Simulation summary

## Ga4PAsSb2 (space group Cm)
GW (G0W0@PBE) results
remark: doubtful: the step to a band edge, which was taken from another method's bands, may not hold here
calculated smallest direct gap: 0.939 eV

## La2Ag17 (space group R-3m)
GGA-PBEsol results
K_0: 100 GPa

## AuGaSSe (space group R3m, rhombohedral)
PBE+D3(BJ) results
ρ_calc: 7.258 g/cm^3
average nearest-neighbor distance: 2.436 Å
cell length a: 3.596 Å
c-axis lattice parameter: 23.15 Å
Au-site bond length averaged over the 4 nearest neighbours: 2.535 Å

## Ta₂NbSbO₁₀ (space group Pm, monoclinic)
GGA-PBE results
ρ_calc: 6.171 g/cm^3
average nearest-neighbor distance: 1.920 Å
cell length a: 3.893 Å
b-axis length: 3.877 Å
c-axis lattice parameter: 13.13 Å
conventional-cell β: 90.04 deg

## TiMn2B6 (space group R-3m)
GGA-PBEsol results
E_form: -0.55 eV atom⁻¹

## GaAlSe3 (space group C2/m), at 1 GPa
GGA-PBE results
atomic volume: 22.7 Å3/atom

## MoPt₂Si₃ (space group Pmc2₁, orthorhombic)
LDA (VWN) results
mean density of states in a window of roughly ±0.4 eV centred on E_F: 0.212 states/eV per atom

## SnGeSiO₆ (space group P2, monoclinic)
GGA-PBEsol results
atomic volume: 17.5 Å3/atom

## W3S5Te, sheet
GGA-PBE results
remark: doubtful
effective mass of electrons: 0.63 m_0

## Ba₃ZrSn₂O₉ (space group P4/mmm, tetragonal), (001)-plane biaxial strain: +2.4%
GGA-PBEsol results
effective mass of electrons: 0.22 m_0

## GaAlPSb (space group Pmm2, orthorhombic)
GGA-PBE results
calculated band gap E_g: 0.23 eV

## ordered Hf₀.₅Zr₀.₅O₂ (space group P4̄m2, tetragonal)
r²SCAN results
atomic volume: 11.1 Å3/atom

## CdBrI (space group P4̄m2, tetragonal), fixed HgBrI cell
LDA results
remark: doubtful: it relaxed to a cell whose proportions differ from the given one's by over 8%
K_0: 23 GPa

## Hg2SeTe (space group R3m)
GGA-PBE results
relative energy E_rel (reference: P4̄m2 structure): 2.84 meV per atom

## cubic SrTiO₃ (space group Pm3̄m, cubic)
GGA-PBE results
lowest zone-centre optic mode frequency (negative when imaginary): -135.2 1/cm
direction-averaged optical dielectric constant: 6.279
static refractive index n(0) averaged over directions: 2.506
n_e − n_o: 0.000
measured: electronic permittivity 5.8 (powder, infrared reflectivity fit), refractive index 2.409 (single crystal, at 589 nm, Verneuil boule); SrTiO3 (phase not stated): size of the birefringence 0.0024 (single crystal, fully 18O-substituted, approximate low-temperature maximum, under 1.40 kV/cm along [110], rotating analyzer)

## Pb₂Bi₂Te₅ (space group P3̄m1, trigonal)
LDA results
E_form: -0.23 eV atom⁻¹
measured: formation enthalpy -225 kJ/mol

## Nb2Se2STe, sheet, +2% uniaxial strain in its plane, at right angles to a shortest lattice vector
GGA-PBE results
remark: doubtful
workfunction: 5.21 eV

## Al₂NP (space group P3m1, trigonal)
GGA-PBE results
remark: doubtful: the k-mesh, or the interpolation on it, may be too coarse
lowest zone-centre optic mode frequency (negative when imaginary): 147.5 1/cm

## H₂SnMoO₆ (space group R3̄, rhombohedral)
r²SCAN results
atomic volume: 8.8 Å3/atom

## NiPt (space group R3̄m, rhombohedral), +2.4% strain applied along the [0001] axis
MEAM (force field) results
atomic volume: 13.3 Å3/atom

## AlTaSe₂Te₂, sheet, uniaxial Δa/a_0 = +3% at fixed transverse dimensions, with a the shortest lattice vector
GGA-PBEsol results
mean density of states in a window of roughly ±0.2 eV centred on E_F: 0.316 states/eV per atom
2D uniaxial stress σ (positive in tension): 0.796 N/m

## Ti₃Cr₂N₅ (space group C2/m, monoclinic), (010)-plane biaxial strain: +1.6%
GGA-PBEsol results
cell length a: 9.388 Å
b-axis length: 4.141 Å
c-axis lattice parameter: 6.638 Å
ρ_calc: 5.745 g/cm^3
average nearest-neighbor distance: 2.067 Å
smallest first-neighbour distance of titanium: 2.062 Å

## KLaSn2O6 (space group P4/mmm), +2% uniaxial strain along [001], other dimensions held
GGA-PBEsol results
effective mass of electrons: 0.19 m_0

## SrPbTi₂O₆ (space group P4mm, tetragonal), P4mm-type order, 33% pairs of dissimilar atoms
MACE-MPA-0 (machine-learned potential) results
E − E(I4mm ordering): 9.499 meV per atom

## Ta₂O₅ (space group Pmmn, orthorhombic), -0.75% strain applied along the [010] axis
PET-OMAD-S (machine-learned potential) results
remark: doubtful
atomic volume: 13.7 Å3/atom
measured: unstrained Ta2O5 (Pmmm): volume 12.73 Å³/atom (diffraction)

## Na₄TiP₂O₉ (space group Cmme, orthorhombic), applied [010]–[100] shear of +2.25%
r²SCAN results
elastic strain energy: 0.069 meV per atom
shearing stress (τ): 0.212 GPa

## MoReTe₄ (space group C2/m, monoclinic), uniaxial ε_[010] = +2.4%, ε_⊥ = 0
rev-vdW-DF2 results
remark: doubtful
elastic strain energy: 5.070 meV per atom

## ordered Sn₀.₅Si₀.₅C (space group P6₃mc, hexagonal), (0001)-plane biaxial strain: -2.4%
HSE06@PBE results
calculated smallest direct gap: 2.951 eV

## ZrVN₂ (space group Pmm2, orthorhombic)
PET-OMat-S (machine-learned potential) results
K_0: 261 GPa

## HfZrSi₂O₈ (space group C222, orthorhombic), -1% strain applied along the [100] axis
GGA-PBE results
cell length a: 5.254 Å
b-axis length: 9.933 Å
c-axis lattice parameter: 5.327 Å
ρ_calc: 5.423 g/cm^3
average nearest-neighbor distance: 1.843 Å
smallest first-neighbour distance of zirconium: 2.011 Å

## CuAu-ordered In₀.₅Ga₀.₅P
PBE+D3 results
atomic volume: 23.3 Å3/atom

## Ga8As7P (space group P3m1), -0.8% biaxial strain in the (0001) plane
GGA-PBEsol results
remark: without LO-TO splitting
top zone-centre optical mode: 362 1/cm